Comparing methods with experiment: volume

### h-DyMnO3
| source | value | notes |
|---|---|---|
| r2SCAN+U | 12.42 Å³/atom | calculated |
| PBE+U | 12.9 Å³/atom | calculated |
| DFT (r2SCAN) | 12.33 Å³/atom | calculated |
| expt. | 12.64 Å³/atom | diffraction |

### ScCo2 (Fd-3m)
| source | value | notes |
|---|---|---|
| MS2 | 13.43 Å³/atom | calculated |
| RPBE | 14.11 Å³/atom | calculated |
| DFT (r2SCAN) | 13.67 Å³/atom | calculated |
| PBE+D3 | 13.14 Å³/atom | calculated |
| DFT-PBE | 13.65 Å³/atom | calculated |
| DFT (LDA) | 12.34 Å³/atom | calculated |
| PBE0 | 14.95 Å³/atom | calculated |
| hybrid DFT (HSE06) | 15.04 Å³/atom | calculated |
| expt. | 13.63 Å³/atom | diffraction |

### ErCo3B2 (P6/mmm)
| source | value | notes |
|---|---|---|
| PET-OMat-S (machine-learned potential) | 10.74 Å³/atom | calculated |
| DFT-PBEsol | 10.4 Å³/atom | calculated |
| DFT (r2SCAN) | 10.54 Å³/atom | calculated |
| expt. | 10.94 Å³/atom | diffraction |

### PbCuTe2O7 (Pbcm)
| source | value | notes |
|---|---|---|
| DFT (r2SCAN) | 13.63 Å³/atom | calculated |
| r2SCAN+U | 13.63 Å³/atom | calculated |
| expt. | 13.47 Å³/atom | 296 K, diffraction |